{"formula": "molybdenum disilicide", "sg": "Cmcm", "case": "in the TiSi2 lattice", "xc": "OFR2", "calculated energy gap [eV]": 0.00}
{"formula": "FeNi", "sg": "P4/mmm", "case": "in the FePt lattice", "xc": "TPSS", "net spin moment [μB per atom]": 1.80, "experiment": "unstrained FeNi (alloy, Fm-3m): saturation moment per atom 1.64 μB (magnetic induction)"}
{"formula": "K2CaTiSe4", "sg": "P1", "xc": "PET-OMat-S (machine-learned potential)", "vt (polycrystal) [km s⁻¹]": 2.197, "θD^el [K]": 239.5}
{"formula": "diplatinum silicide", "sg": "Fm-3m", "xc": "HSE06", "DOS near EF (about ±0.2 eV) [states/eV per atom]": 0.461, "average electron speed at the Fermi level [10⁵ m/s]": 6.515}